We ran r2SCAN+SOC on D022 TaPt<sub>3</sub> in I4/mmm (in the VPt<sub>3</sub> lattice) and found that its mean density of states in a window of roughly ±0.2 eV centred on E<sub>F</sub> is 0.356 states/eV per atom.
We ran HSE06 on AlB2-type ZrB<sub>2</sub> (under biaxial strain of -1% in the (10-10) plane) and found that its mean density of states in a window of roughly ±0.2 eV centred on E<sub>F</sub> is 0.081 states/eV per atom, its strain energy per atom is 4.143 meV atom⁻¹ and its ⟨σ<sub>∥</sub>⟩ (tension positive) is -6.684 GPa.
When B1 C1 Fe2 in Amm2 is calculated with HSE06, the mean density of states in a window of roughly ±0.2 eV centred on E<sub>F</sub> is 0.232 states/eV per atom, the spin polarization P close to the Fermi level is -20.93 % and the highest spin moment of any atom is 3.336 μ_B.
When In1 Ni2 Zr1 in Fm-3m (in the TiNi<sub>2</sub>In lattice) is calculated with r2SCAN, the mean density of states in a window of roughly ±0.2 eV centred on E<sub>F</sub> is 0.723 states/eV per atom, the mean Fermi velocity ⟨v<sub>F</sub>⟩ is 3.614 10⁵ m/s and the highest spin moment of any atom is 0.000 μ_B.
We ran r2SCAN on Mo1 O6 Rb1 Te1 in P312 (uniaxial [0001] strain of +0.5%) and found that its mean density of states in a window of roughly ±0.2 eV centred on E<sub>F</sub> is 0.207 states/eV per atom.
We ran HSE06 on Al5 Cu1 in P-1 (in the AgAl<sub>5</sub> lattice) and found that its mean density of states in a window of roughly ±0.2 eV centred on E<sub>F</sub> is 0.296 states/eV per atom.
When Ag2Rh3Zn in P4/mmm (on the lattice of Ag2Cu3Zn) is calculated with WC, the mean density of states in a window of roughly ±0.2 eV centred on E<sub>F</sub> is 1.448 states/eV per atom and the highest spin moment of any atom is 0.000 μ_B.
When YIn3 in P63/mmc is calculated with rVV10 (remark: doubtful), the mean density of states in a window of roughly ±0.2 eV centred on E<sub>F</sub> is 0.447 states/eV per atom.
When BaInGa3 in I-4m2 (+3% biaxial strain in the (001) plane, other dimensions held) is calculated with r2SCAN-L, the mean density of states in a window of roughly ±0.2 eV centred on E<sub>F</sub> is 0.296 states/eV per atom, the strain energy per atom is 11.44 meV atom⁻¹ and the ⟨σ<sub>∥</sub>⟩ (tension positive) is 2.694 GPa.
When C1 O1 Zr2 in R-3m (uniaxial [0001] strain of -0.5%) is calculated with OFR2, the mean density of states in a window of roughly ±0.2 eV centred on E<sub>F</sub> is 0.299 states/eV per atom, the mean Fermi velocity ⟨v<sub>F</sub>⟩ is 6.745 10⁵ m/s, the strain energy per atom is 0.285 meV atom⁻¹ and the stress along the uniaxial loading direction (positive for tension) is -1.222 GPa.
We ran OFR2 on Pd1 Y3 Zn2 in P-3m1 and found that its mean density of states in a window of roughly ±0.2 eV centred on E<sub>F</sub> is 0.545 states/eV per atom.
When Au2 Cr1 O2 in P-3m1 (under biaxial strain of -0.5% in the (0001) plane) is calculated with PBEsol (remark: doubtful), the mean density of states in a window of roughly ±0.2 eV centred on E<sub>F</sub> is 0.513 states/eV per atom.
We ran r2SCAN-L on B2 Ir2 La1 N1 in I4/mmm and found that its mean density of states in a window of roughly ±0.2 eV centred on E<sub>F</sub> is 0.167 states/eV per atom.
We ran optPBE-vdW on VAu3 in I4/mmm (remark: not the ground state) and found that its mean density of states in a window of roughly ±0.2 eV centred on E<sub>F</sub> is 1.097 states/eV per atom, its mean Fermi velocity ⟨v<sub>F</sub>⟩ is 2.394 10⁵ m/s, its spin polarization P close to the Fermi level is 53.92 % and its highest spin moment of any atom is 2.184 μ_B.
When S1 Se3 Ta1 W1 in Pm (under biaxial strain of -0.75% in the (001) plane) is calculated with HSE06+D3(BJ) (remark: doubtful: the cells may differ in a second way, such as a distortion that only some of them made, so their differences needn't come from the stated change), the mean density of states in a window of roughly ±0.2 eV centred on E<sub>F</sub> is 0.374 states/eV per atom and the strain energy per atom is 2.379 meV atom⁻¹.
When Ca1 Ga1 Si1 in Pmmm is calculated with r2SCAN+SOC, the mean density of states in a window of roughly ±0.2 eV centred on E<sub>F</sub> is 0.312 states/eV per atom.
We ran PBEsol on Cu2 In3 in P-3m1 (in the Ni<sub>2</sub>In<sub>3</sub> lattice) and found that its mean density of states in a window of roughly ±0.2 eV centred on E<sub>F</sub> is 0.345 states/eV per atom.
We ran r2SCAN+rVV10 on WTlOBr4 in C2/m and found that its mean density of states in a window of roughly ±0.2 eV centred on E<sub>F</sub> is 0.860 states/eV per atom.
When Pt5CdP in P4/mmm is calculated with PBEsol, the mean density of states in a window of roughly ±0.2 eV centred on E<sub>F</sub> is 0.452 states/eV per atom.
When Ga1 Ge1 Ru4 Zn2 in P4/mmm is calculated with optB88-vdW, the mean density of states in a window of roughly ±0.2 eV centred on E<sub>F</sub> is 1.125 states/eV per atom.
When Ag1 Cu2 Ta1 in I4/mmm (in the TaRuCu<sub>2</sub> lattice) is calculated with SCAN, the mean density of states in a window of roughly ±0.2 eV centred on E<sub>F</sub> is 0.705 states/eV per atom and the mean Fermi velocity ⟨v<sub>F</sub>⟩ is 3.465 10⁵ m/s.
We ran r2SCAN on NbSiC2 in R3m and found that its mean density of states in a window of roughly ±0.2 eV centred on E<sub>F</sub> is 0.442 states/eV per atom and its mean Fermi velocity ⟨v<sub>F</sub>⟩ is 3.399 10⁵ m/s.
We ran PBEsol on BaNi2Si2N in I4/mmm and found that its mean density of states in a window of roughly ±0.2 eV centred on E<sub>F</sub> is 0.428 states/eV per atom, its shear modulus (VRH average) is 55.27 GPa, its E<sub>Hill</sub> is 145.1 GPa, its elastic stiffness c11 is 174.0 GPa, its elastic stiffness c12 is 90.84 GPa and its elastic stiffness c13 is 100.3 GPa.
We ran r2SCAN+SOC on Ta4Au in Fmmm and found that its mean density of states in a window of roughly ±0.2 eV centred on E<sub>F</sub> is 0.911 states/eV per atom.
When Fe5 Ni1 in P4/mmm (uniaxial [001] strain of +1.5%) is calculated with SCAN+rVV10 (remark: not the ground state), the mean density of states in a window of roughly ±0.2 eV centred on E<sub>F</sub> is 0.671 states/eV per atom, the spin polarization P close to the Fermi level is -59.35 % and the highest spin moment of any atom is 2.812 μ_B.
When ZrV4W in F-43m is calculated with LDA, the mean density of states in a window of roughly ±0.2 eV centred on E<sub>F</sub> is 1.508 states/eV per atom.
We ran r2SCAN+SOC on La1 Mn3 Ti2 in P4/mmm (remark: doubtful) and found that its mean density of states in a window of roughly ±0.2 eV centred on E<sub>F</sub> is 0.884 states/eV per atom, its highest spin moment of any atom is 3.236 μ_B and its magnitude of the largest atomic orbital magnetic moment is 0.009 μ_B.
When Sc2PBi in P63/mmc (+1.5% biaxial strain in the (11-20) plane) is calculated with r2SCAN+SOC, the mean density of states in a window of roughly ±0.2 eV centred on E<sub>F</sub> is 0.497 states/eV per atom, the strain energy per atom is 4.058 meV atom⁻¹ and the ⟨σ<sub>∥</sub>⟩ (tension positive) is 1.770 GPa.
Experiment gives As2 Mn3 O2 Sr2 (I4/mmm) an ordered moment of 3.5 μB (for Mn, 4 K, neutron powder diffraction). When As2 Mn3 O2 Sr2 in I-4m2 is calculated with r2SCAN, the mean density of states in a window of roughly ±0.2 eV centred on E<sub>F</sub> is 0.270 states/eV per atom, the spin polarization P close to the Fermi level is -14.87 % and the highest spin moment of any atom is 4.054 μ_B.
When Al1 Cu1 Zn2 in Pmm2 is calculated with LDA (VWN), the mean density of states in a window of roughly ±0.2 eV centred on E<sub>F</sub> is 0.246 states/eV per atom and the mean Fermi velocity ⟨v<sub>F</sub>⟩ is 8.753 10⁵ m/s.
We ran r2SCAN on Ba1 Ga3 Mg1 in I-4m2 and found that its mean density of states in a window of roughly ±0.2 eV centred on E<sub>F</sub> is 0.342 states/eV per atom, its Drude plasma energy ħω_p averaged over directions is 4.083 eV, its bare in-plane plasma frequency ω<sub>p</sub>,ab is 4.420 eV, its ħω_p,c is 3.306 eV, its product of resistivity and electron mean free path, averaged over directions is 19.72 10⁻¹⁶ Ω m² and its (ρλ)_ab is 17.56 10⁻¹⁶ Ω m².
When B4 Ca1 Y1 in P6/mmm is calculated with r2SCAN, the mean density of states in a window of roughly ±0.2 eV centred on E<sub>F</sub> is 0.231 states/eV per atom, the Drude plasma energy ħω_p averaged over directions is 3.815 eV, the bare in-plane plasma frequency ω<sub>p</sub>,ab is 4.547 eV, the ħω_p,c is 1.522 eV, the product of resistivity and electron mean free path, averaged over directions is 19.64 10⁻¹⁶ Ω m² and the (ρλ)_ab is 13.90 10⁻¹⁶ Ω m².